First-principles data

With PW91, we obtain for S substituting for N (next to 1 Al and 4 Sc) in ScAl2N3 (P-3m1) (1 in 18) (remark: doubtful: the moment doesn't fit the electron count, so bands are partly filled on this k-mesh) a theoretical widest band gap in the vicinity of the Fermi level of 1.628 eV and a theoretical HOMO-LUMO gap of 0.000 eV.
Calculations on the (100) surface of In3As2Sb (Imm2) (6.7 Å film) with DFT-PBE yield a theoretical E_g of 0.5 eV.
With DFT-PBEsol, we obtain for a neutral Mg vacancy (site 1 of 2) in Zn₃CdMg₂Te₆ (P3m1) (36-atom simulation cell) an average outward relaxation of the first-neighbor shell around the defect of -0.304 Å and a largest displacement magnitude among host-lattice atoms of 0.335 Å.
With DFT-r2SCAN, we obtain for AlB2-type chromium diboride (P6/mmm) a density of states within about 0.2 eV of the Fermi energy of 0.412 states/eV per atom, an average Fermi velocity of 3.643 10⁵ m/s, a spin polarization near the Fermi level of 58.99 % and a largest on-site spin moment of 2.017 Bohr magnetons. In experiments on it, the ordered moment is 0.5 μB (hexagonal C32 (AlB2-type), single crystal, for Cr, neutron scattering).